compound	symmetry	functional	result	experiment
BaNiP2	P21/c	r2SCAN	ρ_calc 4.86 g cm⁻³; decomposition energy (negative if stable) 123 meV/atom; cohesive energy per atom 4.18 eV/atom; DOS at the Fermi level 0.02 per eV per atom	-
In2LuMg	P4/mmm	PBEsol	formation energy per atom -0.4 eV/atom	-
AsCl3	P212121	r2SCAN+rVV10	electric field gradient Vzz at the As site -18.37 10²¹ V/m²; ηQ(As) 0.04; ν_NQR(⁷⁵As) 69.1 MHz; CQ(⁷⁵As) 138.1 MHz	-
ClOSm	R-3m	r2SCAN+rVV10	V/N 20 Å³/atom	ClOSm (P4/nmm): volume 17.76 Å³/atom (diffraction)